Within PET-MAD-S 1.6 (machine-learned potential), LiBa2AgP2 [P-6m2, hexagonal] is found to have a cell volume per atom of 25.8 Å³/atom.

Si3Ge7 [R3m] (-2% biaxial strain in the (0001) plane) was studied in Tersoff (force field) (remark: without LO-TO splitting), where its maximum zone-center phonon frequency (no LO-TO splitting) equals 522 cm-1.

Sn5SSe3Te [I4mm, tetragonal] was studied in HSE06, where its calculated minimum vertical band gap equals 0.319 eV.

Ca4P2HI [R-3m] was studied in r2SCAN, where its cell volume per atom equals 25.7 Å³/atom.

CsCdSbCl6 [P312, trigonal] was studied in PET-OMat-S (machine-learned potential), where its incompressibility equals 13 GPa.

YAsO2S [P3m1] was studied in HSE06, where its E_form equals -1.85 eV/atom.

Within r²SCAN+D3(BJ), CsGaH4 [F-43m] is found to have a cell volume per atom of 19.8 Å³/atom.

Within mBEEF, FeRh2In [R-3m, rhombohedral] (ε_biax = +2% in the (0001) plane) (remark: not the ground state) is found to have a calculated band gap Eg of 0.00 eV.

RbGaCl3 [C2/m] was studied in PET-OMat-S (machine-learned potential), where its E_form equals -1.66 eV/atom.

Within HSE06, Ga3Al3P4Sb2 [Pmm2, orthorhombic] is found to have a calculated band gap Eg of 1.40 eV.

Within r²SCAN+D3(BJ), Ag3PdAl3 [I4mm, tetragonal] (remark: doubtful: the cell and its end members may not have kept one structure) is found to have a mixing energy relative to Ag4Al3 and Pd4Al3 in the Immm structure of -33.97 meV atom⁻¹.

Within MACE-MPA-0 (machine-learned potential), Ga4AlP4Sb [Imm2, orthorhombic] (ε_biax = -2% in the (001) plane) (remark: without LO-TO splitting) is found to have a maximum zone-center phonon frequency (no LO-TO splitting) of 428 cm-1.

Rb2AuF [R-3m, rhombohedral] was studied in PBEsol, where its elastic modulus C13 equals 15.14 GPa, its elastic modulus C33 equals 34.88 GPa, its elastic modulus C44 equals 13.69 GPa, its ν (Hill average) equals 0.313, its aggregate compressional wave velocity VP equals 2.277 km s⁻¹ and its transverse sound velocity vt of the polycrystalline aggregate equals 1.188 km s⁻¹.

MgCdS2 [R3m] (+1% uniaxial strain along [0001]) was studied in r2SCAN, where its cell volume per atom equals 24.1 Å³/atom.

Within LDA, Cu3Ge [Pm-3m] is found to have a mean density of states in a window of roughly ±0.2 eV centred on EF of 0.306 states/eV per atom, a ⟨vF⟩ of 9.953 10⁵ m/s, an arithmetic mean of the Voigt and Reuss shear moduli of 52.30 GPa, an isotropic Young's modulus in the Voigt–Reuss–Hill (VRH) scheme of 141.7 GPa, an elastic modulus C11 of 216.3 GPa and an elastic modulus C12 of 135.6 GPa.

Experiment gives Cu2ZnSnS4 (I-4) a volume of 20.02 Å³/atom (293 K, diffraction). Within LDA, Cu2ZnSnS4 [P-42m] is found to have a cell volume per atom of 18.9 Å³/atom.